According to r2SCAN+rVV10, PbIn$_{2}$Se$_{4}$ in R$\bar{3}$m, No. 166 has an enthalpy of formation of -0.65 eV/atom.

At the r2SCAN level, GaSnO(BO$_{3}$) in Pnma, No. 62 shows an enthalpy of formation of -2.09 eV/atom.

At the r2SCAN level, Lu$_{4}$Se$_{5}$ in I4/m, No. 87 shows an enthalpy of formation of -1.98 eV/atom.

According to optB86b-vdW, Hg3In2Se6 in Cm has an enthalpy of formation of -0.31 eV/atom.

At the r2SCAN+rVV10 level, Ti$_{2}$COF in P3m1, No. 156 shows an enthalpy of formation of -2.34 eV/atom.

At the r2SCAN level, KNb3O8 in Cmcm shows an enthalpy of formation of -2.85 eV/atom.

According to r2SCAN, ZnInCl$_{3}$ in R3m, No. 160 has an enthalpy of formation of -1.16 eV/atom.

According to PBE, Ca$_{4}$Cd$_{2}$In$_{2}$Te in I4/mmm, No. 139 has an enthalpy of formation of -0.58 eV/atom.

According to r2SCAN, Na$_{5}$Li$_{2}$Hg in P4/nmm, No. 129 has an enthalpy of formation of -0.10 eV/atom.

When TiH2 (Fm-3m) is measured, the formation enthalpy is -144.4 kJ/mol (powder, experimental value quoted from a compilation). At the PBEsol level, δ-TiH$_{2}$ in Fm$\bar{3}$m, No. 225 shows an enthalpy of formation of -0.59 eV/atom.

At the r2SCAN level, Na$_{2}$BiCuCl$_{6}$ in R3, No. 146 shows an enthalpy of formation of -1.41 eV/atom.

In the lab, SbF3 (Ama2) shows a formation enthalpy of -916.1 kJ/mol, or -2.374 eV/atom. According to HSE06+D3, SbF3 in Pmmn has an enthalpy of formation of -2.31 eV/atom.

According to r2SCAN, YGaC in Cmcm, No. 63 has an enthalpy of formation of -0.45 eV/atom.

According to r2SCAN, LiAuAs$_{2}$I$_{8}$ in P1, No. 1 has an enthalpy of formation of -0.36 eV/atom.

At the r2SCAN level, O3-type NaCrS$_{2}$ shows an enthalpy of formation of -1.27 eV/atom.

At the PBEsol level, Au$_{2}$GaAl$_{3}$ in Pn$\bar{3}$m, No. 224 shows an enthalpy of formation of -0.40 eV/atom.